Pt2 Se5 Te1 Zr1 (space group Cm, no. 8), atomically thin sheet, 2L | rVV10 (remark: doubtful) | conduction band minimum below the vacuum level 4.70 eV
La2RhSi3 (space group P6/mmm), neutral Rh vacancy, 24-atom cell | DFT-r2SCAN | near-Fermi-level density of states (DOS, window half-width ≈ 0.4 eV) 0.448 states/eV per atom
Cu1 Ge1 La3 S7 (space group P6<sub>3</sub>, no. 173), Zn on the Cu site, site fraction 1/4 | DFT-HSE06 | calculated maximum gap around the Fermi energy 2.684 eV | calculated E<sub>LUMO</sub> − E<sub>HOMO</sub> 0.000 eV; vs experimental value: undoped Cu1 Ge1 La3 S7 (hexagonal, P63): band gap 2.57 eV (approximate value)
GdVO4 (space group I41/amd) | r2SCAN+SOC | largest atomic spin magnetic moment 6.699 μB | largest absolute orbital contribution to an atom's magnetic moment 0.008 μB
C1 N7 V2 W6 (space group P3m1, no. 156) | DFT-r2SCAN | lattice parameter a 2.844 angstrom | cell length c 22.44 angstrom
Ag2 Mg1 Si1 Te4 (space group I-42m, no. 121), (100) face, film 15.7 angstroms in thickness | DFT-HSE06 | surface formation energy 0.42 J/m2
Ba2 Pd4 Sb3 Sc1 (space group C222, no. 21), Sr on the Ba site, site fraction 1/6 | DFT-PBEsol | near-Fermi-level density of states (DOS, window half-width ≈ 0.4 eV) 0.555 states/eV per atom
Fr1 Lu1 S2 (space group P6<sub>3</sub>/mmc, no. 194), (11-20) face, film 9.9 angstroms in thickness | PET-MAD-S 1.6 (machine-learned potential) | surface formation energy 0.50 J/m2
CaRuSn (space group P4/nmm) | DFT-r2SCAN | lattice parameter a 4.555 angstrom | cell length c 6.860 angstrom | density ρ 6.063 g/cc | nearest-neighbor distance averaged over all atoms 2.790 angstrom | shortest nearest-neighbor distance 2.657 angstrom
Al1 Cu2 Ga1 O4 (space group P2/m, no. 10) | DFT-HSE06 | calculated E<sub>gap</sub> 2.98 eV; vs experimental value: CuAl0.5Ga0.5O2 (alloy, R-3m): band gap 2.84 eV (optical absorption)
Pd6CuBi (space group P4/mmm), Pb substituting for Bi, 1 in 4 | r2SCAN+SOC | near-Fermi-level density of states (DOS, window half-width ≈ 0.4 eV) 0.863 states/eV per atom
Cu2Al3 (space group P-3m1), Fe substituting for Cu, 1 in 12 | DFT-r2SCAN | near-Fermi-level density of states (DOS, window half-width ≈ 0.4 eV) 0.248 states/eV per atom
Sr2FeO3 (space group Immm) | MACE-MPA-0 (machine-learned potential) | volume per atom 15.6 A^3/atom
Mo2 Si3 Ta2 W1 (space group C2/c, no. 15), neutral Si vacancy (next to 4 Mo, 2 Si and 4 Ta), 32-site supercell, all Δμ = 0 relative to the elemental phases | DFT-PBEsol | E<sub>f</sub> 2.91 eV
C1 Ge4 Si7 (space group R3, no. 146), neutral Si vacancy (site 5 of 5), cell size N<sub>atoms</sub> = 24 | DFT-r2SCAN | average nearest-neighbor outward relaxation at the defect site -0.399 angstrom | largest host-atom relaxation distance 0.436 angstrom
Al5 Cu2 Ru3 (space group P2/m, no. 10) | r2SCAN+rVV10 | near-Fermi-level density of states (DOS, window half-width ≈ 0.4 eV) 0.265 states/eV per atom
Ca2HfO4 (space group Pbam), (100) surface, 14.2 Å film | DFT-PBEsol | surface formation energy 1.47 J/m2
yttrium trifluoride (YF<sub>3</sub>) (space group P-3c1, no. 165), (0001) face, film 6.9 angstroms in thickness | HISS+SOC (remark: doubtful: it includes the strain energy of another functional's geometry) | surface formation energy 0.58 J/m2
Sr2Cu3AuSn4 (space group P1) | DFT-PBEsol | E<sub>form</sub> -0.43 eV per atom
Pd4 Rh1 Y5 (space group P4/mmm, no. 123), (101) face, film 6.8 angstroms in thickness | DFT-PBEsol | E<sub>vac</sub> − E<sub>F</sub> 3.67 eV
P1 Sc1 Se1 Zr1 (space group R3m, no. 160), (11-20) face, film 7.3 angstroms in thickness | r2SCAN+rVV10 | E<sub>vac</sub> − E<sub>F</sub> 3.56 eV
ScHfSn (space group P4/nmm), (100) surface, 8.4 Å film | HISS (remark: doubtful: it includes the strain energy of another functional's geometry) | surface formation energy 1.72 J/m2
Cu1 Pd2 Sn1 (space group P4/mmm, no. 123) | DFT-r2SCAN | lattice parameter a 3.972 angstrom | cell length c 7.812 angstrom
Co1 La1 O6 Po1 (space group P312, no. 149) | DFT-PBEsol | average electron effective mass 1.34 m₀